At the PET-OMAD-S+D3(BJ) (machine-learned potential) level, C₆H₄BCl₃N₂Se (space group C2/m) (at 1.5 GPa) shows a lowest optical phonon at the zone centre (negative if imaginary) of 72.98 cm⁻¹.
According to PET-OMAD-S (machine-learned potential), Mg3AsCl3 (space group Pm) has a volume of 28 Å³/atom.
According to TASK, Cs₂NaZnF₆ (space group Fm3̄m) (remark: doubtful: the average over energy may be far from the value at the Fermi level itself, and can even change the other way) has a density of states within about 0.2 eV of the Fermi level of 0.973 states/eV per atom.
At the PBEsol level, CdLa₂MnO₆ (space group R3̄) shows an elastic constant C44 of 24.42 GPa, a largest spin moment on one atom of 2.508 μB, a Poisson's ratio (Hill average) of 0.389, a longitudinal speed of sound in a polycrystal of 5.212 km/s, a transverse speed of sound in a polycrystal of 2.226 km/s and an elastic Debye temperature of 321.2 K.
At the PBEsol level, Sr₂AuAsO₆ (space group C2/m) (+1.5% biaxial strain in the (010) plane, other dimensions held) shows an electron effective mass of 3.70 m_e.
At the r²SCAN level, CrNiAl₂ (space group P4/mmm) shows a density of states within about 0.2 eV of the Fermi level of 0.417 states/eV per atom, a mean Fermi velocity of 4.661 10⁵ m/s, a spin polarisation near the Fermi level of -24.61 % and a largest spin moment on one atom of 2.475 μB.
According to LDA, beta-indium(II) selenide (+2% uniaxial strain along [0001]) has an energy relative to the unstrained cell of 1.396 meV/atom and a uniaxial stress, positive in tension of 0.734 GPa.
According to LDA, C₁₀H₆S₂ (space group P1̄) (at 0.5 GPa) has an electron effective mass of 1.51 m_e.
According to rVV10, C₇H₁₀NO₅P (space group P1̄) (at 2 GPa) has a lowest optical phonon at the zone centre (negative if imaginary) of 64.53 cm⁻¹.
At the BLYP level, Fe₂Pt₂PdNi (space group P4mm) (remark: doubtful: it includes the strain energy of another functional's geometry) shows a formation energy of -0.1 eV/atom.
At the AM05 level, Fe₂CoCuB₄ (space group Imm2) shows a magnetic moment of 0.2 μB/atom.
At the r²SCAN level, YInRu₂O₇ (space group Imma) (remark: not the ground state) shows a density of states within about 0.4 eV of the Fermi level of 0.237 states/eV per atom, a spin polarisation near the Fermi level of -95.07 %, a shear modulus (Hill average) of 90.90 GPa, a Young's modulus (Hill average) of 238.1 GPa, a largest spin moment on one atom of 1.345 μB and a Poisson's ratio (Hill average) of 0.310.
At the PBEsol level, Sc2S2Te (space group I4/mmm) (remark: doubtful: the gap is so narrow that the bands may be inverted) shows an electron effective mass of 0.24 m_e.
At the MACE-MPA-0 (machine-learned potential) level, La₃YLu₂O₉ (space group P3m1) shows a lowest optical phonon at the zone centre (negative if imaginary) of 43.82 cm⁻¹.
At the r²SCAN level, Ca2Pd2GaSn3 (space group Cm) shows a volume of 22 Å³/atom.
At the HSE06 level, Ag₄InGa (space group Cmcm) (-0.5% biaxial strain in the (100) plane) shows a density of states within about 0.4 eV of the Fermi level of 0.198 states/eV per atom, an energy relative to the unstrained cell of 0.436 meV/atom and a mean in-plane stress, positive in tension of -0.822 GPa.
According to r²SCAN, Ag₂Bi₂ZrO₄Se₂ (space group I4/mmm) (-1.5% biaxial strain in the (001) plane) has a lattice constant a of 3.775 Å, a lattice constant c of 25.21 Å, a density of 8.754 g/cm³, a mean distance to the nearest neighbour of 2.436 Å, a shortest distance from O to its first shell of neighbours of 2.261 Å and a longest distance from O to its first shell of neighbours of 2.669 Å.
At the MVS level, MgNbVO₆ (space group Cm) shows a hole mass (harmonic mean over directions) of 2.166 m_e.
At the MS-B86bl level, NbC₂ (niobium dicarbide) (space group P6/mmm) shows a volume of 9 Å³/atom.
According to GLLB-SC, Se₂Te (space group C2) has an electron effective mass of 0.15 m_e.
At the r2SCAN+D3(BJ) level, CaAgTeCl (space group R3̄m) shows a calculated band gap of 2.2 eV.
According to GW (G0W0 from r2SCAN), PbZn₂STe₂ (space group Imm2) has a calculated smallest direct gap of 2.025 eV.
According to r²SCAN, HfTiGe (space group P4/nmm) (+1% biaxial strain in the (110) plane) has a volume of 18 Å³/atom.
At the MACE-MPA-0+D3(BJ) (machine-learned potential) level, AgGaTe2 (space group I-42d) shows a volume of 30 Å³/atom. In the lab, AgGaTe2 (I-42d) shows a volume of 29.51 Å³/atom (diffraction).
At the PBEsol level, Ti₂Mn₂Ir₂AlGe (space group P4̄m2) shows a magnetic moment of 0.1 μB/atom.
At the r²SCAN level, Pd₂PtSn₄ (space group C2/m) shows a density of 9.811 g/cm³, a mean distance to the nearest neighbour of 2.701 Å, a lattice constant a of 13.18 Å, a lattice constant b of 3.814 Å, a lattice constant c of 6.706 Å and a β of the conventional cell of 117.5 °.
According to MACE-MPA-0 (machine-learned potential), greenockite (cadmium monosulfide) (+1% biaxial strain in the (10-10) plane) has a volume of 27 Å³/atom. In the lab, unstrained CdS (P63mc) shows a volume of 25.12 Å³/atom (diffraction).
According to r²SCAN, CuAuSn8 (space group C222) (+1.6% biaxial strain in the (010) plane) has a volume of 25 Å³/atom.
According to SevenNet-0 (machine-learned potential), TlCu₂BiCl₆ (space group R3̄) has a formation energy of -0.9 eV/atom.
At the RPA@PBEsol level, LiNi₅ (space group R32) (spins ferromagnetic) (remark: doubtful: it includes the strain energy of another functional's geometry) shows a formation energy of 0.0 eV/atom.
According to MACE-MPA-0 (machine-learned potential), BaSrCo4O8 (space group P-3) (+1.5% uniaxial strain along [0001]) has a volume of 15 Å³/atom.
At the PBEsol level, Sb₄GaP₃As₂ (space group Cm) shows a mean distance from the Sb site to its 4 nearest neighbours of 2.732 Å.